First-principles data

DFT-PBEsol gives Mg4SnGeSi2N8 in P1 a lattice constant a of 5.159 Å, a lattice constant b of 5.493 Å, a lattice constant c of 6.604 Å, a density of 4.053 g/cm³ and a mean distance to the nearest neighbour of 1.856 Å.
DFT-PBE gives SrPbTi2O6 in Fm-3m (+1.5% uniaxial strain along [111]) a lattice constant a of 7.932 Å, a density of 6.478 g/cm³, a mean distance to the nearest neighbour of 2.144 Å, a shortest distance from O to its first shell of neighbours of 1.983 Å, a longest distance from O to its first shell of neighbours of 1.983 Å and a mean transverse strain of -0.366 %.
PBE+D3(BJ) gives W4Se7Te in P3m1, trigonal (+2% isotropic strain within the (0001) plane) a lattice constant a of 3.373 Å, a lattice constant c of 25.63 Å, a density of 9.312 g/cm³, a mean distance to the nearest neighbour of 2.566 Å, a shortest distance from W to its first shell of neighbours of 2.545 Å and a longest distance from W to its first shell of neighbours of 2.714 Å.
DFT-PBE predicts that L10 NiAu (magnetic ordering: ferromagnetic) (remark: doubtful) has a lattice constant a of 2.931 Å and a lattice constant c of 3.343 Å.
DFT (r2SCAN) gives Al6NP3Sb2 in P3m1, trigonal a lattice constant a of 3.912 Å, a lattice constant c of 19.40 Å, a density of 3.308 g/cm³, a mean distance to the nearest neighbour of 2.320 Å, a shortest distance from Sb to its first shell of neighbours of 2.546 Å and a longest distance from Sb to its first shell of neighbours of 2.665 Å.
DFT-PBE predicts that FeCoB2 in Pmc2_1, orthorhombic has a lattice constant a of 3.009 Å, a lattice constant b of 3.954 Å, a lattice constant c of 5.315 Å, a density of 7.164 g/cm³ and a mean distance to the nearest neighbour of 1.962 Å.
DFT (r2SCAN) predicts that Ta2S5 in Cmmm, orthorhombic (at a pressure of 3 GPa) has a lattice constant a of 4.847 Å, a lattice constant b of 14.51 Å, a lattice constant c of 4.709 Å, a density of 5.238 g/cm³, a mean distance to the nearest neighbour of 2.361 Å and a shortest distance from S to its first shell of neighbours of 2.323 Å.
DFT (r2SCAN) predicts that RbAu3S2 in C2/m, monoclinic has a lattice constant a of 19.96 Å, a lattice constant b of 4.426 Å, a lattice constant c of 8.354 Å, a density of 7.292 g/cm³, a mean distance to the nearest neighbour of 2.487 Å and a β of the conventional cell of 113.9 °.
DFT-PBEsol gives Ag4Cu3In3 in Amm2 (at 5 GPa) a lattice constant a of 4.582 Å, a lattice constant b of 2.885 Å, a lattice constant c of 24.38 Å, a density of 9.963 g/cm³, a mean distance to the nearest neighbour of 2.724 Å and a shortest distance from In to its first shell of neighbours of 2.658 Å.
DFT-PBE gives cubic rubidium fluosilicate a lattice constant a of 8.638 Å, a density of 3.225 g/cm³, a mean distance to the nearest neighbour of 2.023 Å, a shortest distance from Rb to its first shell of neighbours of 3.086 Å and a longest distance from Rb to its first shell of neighbours of 3.086 Å. As measured, it has a = 8.452 Å (298 K, X-ray powder diffraction) and a density of 3.3383 g/cm³ (293 K).
DFT-PBEsol gives In2AlP2Sb in Imm2, orthorhombic a lattice constant a of 4.191 Å, a lattice constant b of 4.233 Å, a lattice constant c of 17.87 Å, a density of 4.613 g/cm³, a mean distance to the nearest neighbour of 2.526 Å and a shortest distance from In to its first shell of neighbours of 2.554 Å.
DFT-PBEsol gives Ru7Rh3 in P3m1, trigonal a lattice constant a of 2.692 Å, a lattice constant c of 21.32 Å, a density of 12.61 g/cm³ and a mean distance to the nearest neighbour of 2.617 Å.
DFT-PBEsol gives Sc2NbVAl4Sb4 in C222, orthorhombic (+1.6% isotropic strain within the (010) plane) a lattice constant a of 9.260 Å, a lattice constant b of 9.327 Å, a lattice constant c of 5.406 Å, a density of 5.895 g/cm³, a mean distance to the nearest neighbour of 2.774 Å and a shortest distance from Al to its first shell of neighbours of 2.766 Å.
DFT-PBEsol gives TiPtSi in Pnma (-1.5% biaxial strain in the (001) plane) a lattice constant a of 6.205 Å, a lattice constant b of 3.723 Å, a lattice constant c of 7.415 Å, a density of 10.51 g/cm³, a mean distance to the nearest neighbour of 2.454 Å and a shortest distance from Pt to its first shell of neighbours of 2.382 Å. When TiPtSi (Pnma) is measured, a = 6.336, b = 3.802, c = 7.337 Å (powder XRD, on the paper's own axes).
rev-vdW-DF2 gives Ti2SSe2Te in P3m1, trigonal (+3% isotropic strain within the (0001) plane) a lattice constant a of 3.587 Å, a lattice constant c of 12.60 Å, a density of 4.891 g/cm³, a mean distance to the nearest neighbour of 2.585 Å, a shortest distance from Te to its first shell of neighbours of 2.816 Å and a longest distance from Te to its first shell of neighbours of 2.816 Å.
PBE+U gives NaLaCrO4 in P4/nmm, tetragonal a lattice constant a of 3.797 Å and a lattice constant c of 12.71 Å.